DFT results

Crystal & Symmetry & System & Method & Remark & Result & lab value \\
\hline
hcp Au & P63/mmc & +1.6% biaxial strain in the (11-20) plane, other dimensions held & DFT (PBE) & - & lowest zone-center optical phonon frequency (negative if imaginary) 30.21 cm^-1 & - \\
SrFI & P4/nmm & - & PET-OMAD-S (machine-learned potential) & doubtful: it relaxed to a cell whose proportions differ from the given one's by over 8% & average volume per atom 26.3 Å^3/atom & - \\
Ag$_3$Au$_5$ & I4/mmm & +2% biaxial strain in the (110) plane, other dimensions held & DFT (PBEsol) & doubtful: the k-mesh, or the interpolation on it, may be too coarse & mean density of states in a window of roughly ±0.2 eV centred on E$_F$ 0.283 states/eV per atom & - \\
ordered W$_{0.5}$Mo$_{0.5}$ & Cmme & at 3 GPa & PET-OMat-S (machine-learned potential) & without LO-TO splitting & highest Γ-point phonon frequency 251 cm^-1 & - \\
ordered Sn$_{0.5}$Si$_{0.5}$O$_2$ & C222$_1$ & - & DFT (PBEsol) & - & calculated minimum direct band gap 3.021 eV & - \\
Hf$_2$ZrS$_5$Te & P3m1 & +1.6% biaxial strain in the (0001) plane & PBE+D3(BJ) & - & strain energy E$_s$ 4.517 meV/atom; average of the two in-plane principal stresses (tension taken as positive) 1.985 GPa & - \\
CuFePt$_2$F$_{12}$ & P$\bar{1}$ & -0.75% uniaxial strain along [100] & AM05 & - & net magnetization 0.31 μB per atom & - \\
ordered Mg$_{0.25}$Cd$_{0.25}$Zn$_{0.5}$S & Amm2 & +2.4% biaxial strain in the (010) plane & PET-OMat-S (machine-learned potential) & - & strain energy E$_s$ 8.912 meV/atom; average of the two in-plane principal stresses (tension taken as positive) 2.615 GPa & - \\
Ta$_2$Ga$_3$ & P4/m & - & DFT (PBEsol) & - & average volume per atom 15.9 Å^3/atom & - \\
ordered GeS$_{0.5}$Se$_{0.5}$ & R$\bar{3}$m & at 6 GPa & DFT (PBE) & - & lowest zone-center optical phonon frequency (negative if imaginary) -50.01 cm^-1 & - \\
Fe2PtCo & Pmmm & - & RPBE & doubtful: it relaxed to a cell whose proportions differ from the given one's by over 8% & calculated band gap E$_g$ 0.00 eV & - \\
TaMoSe$_4$ & - & ultrathin sheet, -1.2% biaxial strain in its plane & PBE+rVV10L & - & mean density of states in a window of roughly ±0.2 eV centred on E$_F$ 0.629 states/eV per atom & - \\
Ba$_3$Ti$_2$SnO$_9$ & Cmmm & -3% biaxial strain in the (001) plane & DFT (PBE) & - & average volume per atom 13.1 Å^3/atom & - \\
Ga2AlP3 & P3m1 & - & GW (G0W0@PBE) & - & calculated minimum direct band gap 2.513 eV & - \\
Cu$_2$CrF$_6$ & P4$_2$/mnm & - & PBE+U & - & average volume per atom 12.3 Å^3/atom & - \\
zinc-blende cadmium(II) selenide & - & at 6 GPa & Stillinger-Weber (force field) & without LO-TO splitting & highest Γ-point phonon frequency 283 cm^-1 & CdSe (zincblende, F-43m) at ambient pressure: zone-centre TO phonon 169 cm⁻¹ (300 K) \\
rhombohedral lanthanum aluminum oxide & - & - & GW (G0W0@PBE) & - & calculated band gap E$_g$ 5.83 eV & band gap 5.6 eV (single crystal, optical measurement) \\
BaAlGa & P$\bar{6}$m2 & - & PET-MAD-S 1.6 (machine-learned potential) & - & average volume per atom 29.7 Å^3/atom & - \\
Nb2CN & P4/nmm & -0.8% uniaxial strain along [001] & DFT (PBE) & - & calculated band gap E$_g$ 0.00 eV & - \\
H2PbFe2As2O10 & C2/m & no spin & PBEsol+U & doubtful: it includes the strain energy of another functional's geometry & relative energy vs. the run started from ferromagnetic order 2083 meV per Fe atom & - \\
δ′-niobium(III) nitride & - & - & DFT (PBEsol) & - & lowest zone-center optical phonon frequency (negative if imaginary) 178.2 cm^-1 & - \\
Hf$_3$GeO$_8$ & P$\bar{4}$3m & - & revTPSS & - & average volume per atom 10.6 Å^3/atom & - \\
NbIrAl$_2$ & I$\bar{4}$m2 & - & DFT (PBE) & - & mean density of states in a window of roughly ±0.2 eV centred on E$_F$ 0.640 states/eV per atom; average v$_F$ 3.277 10⁵ m/s & - \\
LaFeSi & P4/nmm & -0.5% uniaxial strain along [110] & DFT (PBEsol) & - & mean strain normal to the load axis 0.120 % & - \\